Computed values

When L10 PtHg is calculated with r2SCAN meta-GGA, the bulk modulus is 162 GPa.
When NbTiSiGe (Pmmm) is calculated with DFT (PBE), the density of states within about 0.2 eV of the Fermi level is 0.609 states/eV per atom and the mean Fermi velocity is 4.597 10⁵ m/s.
We ran MACE-MPA-0 (machine-learned potential) on Ba$_{2}$AsTaO$_{6}$ (Fm$\bar{3}$m) and found that its longitudinal speed of sound in a polycrystal is 5.593 km/s, its transverse speed of sound in a polycrystal is 2.929 km/s and its elastic Debye temperature is 398.1 K.
We ran DFT (PBE) on diamond-cubic Ge (Fd-3m) and found that its volume is 24.2 Å³ per atom. Experiment gives Ge (Fd-3m) a volume of 22.64 Å³/atom (298 K, diffraction).
When BaYAgCuO$_{5}$ (P4mm) (-1% biaxial strain in the (001) plane) is calculated with DFT (PBE), the lattice constant a is 3.935 Å, the lattice constant c is 8.066 Å, the density is 6.350 g/cm³, the mean distance to the nearest neighbour is 2.151 Å, the shortest distance from Y to its first shell of neighbours is 2.406 Å and the longest distance from Y to its first shell of neighbours is 2.417 Å.
We ran DFT (PBEsol) on cubic Sr2NiWO6 (Fm-3m) (-1.6% biaxial strain in the (111) plane) (remark: doubtful) and found that its hole mass (harmonic mean over directions) is 0.692 m_e.
We ran PET-OMat-S (machine-learned potential) on ordered CdS$_{0.5}$Se$_{0.5}$ (P4/mmm) and found that its lowest optical phonon at the zone centre (negative if imaginary) is 30.96 cm⁻¹.
When orthorhombic PtSi (Pnma) is calculated with DFT-LDA, the density of states within about 0.2 eV of the Fermi level is 0.228 states/eV per atom.
When CaSc$_{2}$ZrO$_{6}$ (R32) is calculated with DFT (PBE), the energy of formation is -3.26 eV per atom.
When Al (Fm$\bar{3}$m) (at 12 GPa) is calculated with EAM (force field), the volume is 14.5 Å³ per atom. Experimentally, Al (Fm-3m) at ambient pressure has a volume of 16.60 Å³/atom (diffraction).
When ordered Na$_{3.5}$Li$_{0.5}$B$_{2}$O$_{5}$ (P1) is calculated with MACE-MPA-0 (machine-learned potential), the volume is 11.7 Å³ per atom.
We ran HSE06@PBE on KNbSe2 (P63/mmc) (-1% biaxial strain in the (0001) plane) and found that its calculated band gap is 1.07 eV.
We ran DFT (PBEsol) on ordered MnS$_{0.5}$Se$_{0.5}$ (P$\bar{6}$m2) (at 4 GPa) and found that its density of states within about 0.2 eV of the Fermi level is 0.691 states/eV per atom, its mean Fermi velocity is 3.130 10⁵ m/s, its spin polarisation near the Fermi level is -23.91 % and its largest spin moment on one atom is 2.019 μB.
When HfNb2Si6 (C222) is calculated with LAK, the density of states within about 0.2 eV of the Fermi level is 0.209 states/eV per atom.
We ran DFT (PBE) on La2MoO6 (I-42m) and found that its volume is 16.8 Å³ per atom. Measurements on it find a volume of 14.85 Å³/atom (diffraction).
We ran DFT (PBEsol) on RuNi$_{2}$Al$_{6}$ (P$\bar{3}$m1) and found that its energy of formation is -0.38 eV per atom.
When ordered Mg$_{0.5}$Zn$_{0.5}$O (I4$_{1}$/amd) (+1% uniaxial strain along [100]) is calculated with DFT (PBEsol), the lattice constant c is 8.485 Å, the density is 5.270 g/cm³, the mean distance to the nearest neighbour is 2.096 Å, the shortest distance from Zn to its first shell of neighbours is 2.113 Å, the longest distance from Zn to its first shell of neighbours is 2.153 Å and the mean transverse strain is -0.304 %.
When rutile HfO$_{2}$ (P4$_{2}$/mnm) is calculated with HSE06 hybrid DFT, the calculated smallest direct gap is 5.545 eV. In the lab, HfO2 (phase not stated) shows a smallest direct gap of 5.9 eV.
When Rb$_{3}$FeAs$_{2}$O$_{8}$ (C2/m) is calculated with PBE+U, the largest spin moment on one atom is 4.340 μB.
We ran WC on VWO5 (Pmn21) and found that its net moment is 0.13 μB per atom.
We ran DFT (PBEsol) on MoB$_{2}$ (P6$_{3}$/mmc) (remark: without LO-TO splitting) and found that its top optical phonon is 770 cm⁻¹.
When TiSiO$_{4}$ (Cmmm) (+1.5% biaxial strain in the (001) plane) is calculated with GW (G₀W₀@PBE), the calculated band gap is 2.77 eV.
When InGaAlAs3 (P3m1) is calculated with GW (G₀W₀@PBE), the calculated smallest direct gap is 0.895 eV.
We ran r2SCAN meta-GGA on ordered Sc$_{0.25}$Ga$_{0.5}$Al$_{0.25}$N (P4mm) and found that its calculated band gap is 1.32 eV.
We ran PW91 on chalcopyrite AgGaS$_{2}$ and found that its calculated smallest direct gap is 0.923 eV. As measured, it has a band gap of 2.75 eV (chalcopyrite).
When LaBiRu$_{2}$O$_{6}$ (R32) (at 7.5 GPa) is calculated with LAK, the net moment is 0.20 μB per atom.
When ordered In$_{0.5}$Ga$_{0.5}$P$_{0.5}$As$_{0.5}$ (Pmm2) (+2.4% uniaxial strain along [010], other dimensions held) is calculated with DFT (PBE) (remark: without LO-TO splitting), the top optical phonon is 297 cm⁻¹.
When B2 PtTi is calculated with DFT (PBE), the mean Fermi velocity is 3.783 10⁵ m/s.
When ordered Ge$_{0.2}$Sn$_{0.8}$C (R3m) is calculated with optB88-vdW, the density of states within about 0.2 eV of the Fermi level is 0.352 states/eV per atom.
When Ga$_{6}$P$_{3}$As$_{2}$Sb (Cm) is calculated with DFT (PBE), the mean electron mass is 0.08 electron masses.
When HfTa$_{2}$Nb$_{2}$N$_{5}$ (I4mm) is calculated with DFT (PBEsol), the energy of formation is -1.34 eV per atom.
When CdZn2O3 (P63mc) (+2.4% uniaxial strain along [0001], other dimensions held) is calculated with DFT (PBEsol), the mean distance to the nearest neighbour is 2.008 Å, the shortest distance from Zn to its first shell of neighbours is 1.956 Å and the longest distance from Zn to its first shell of neighbours is 2.020 Å.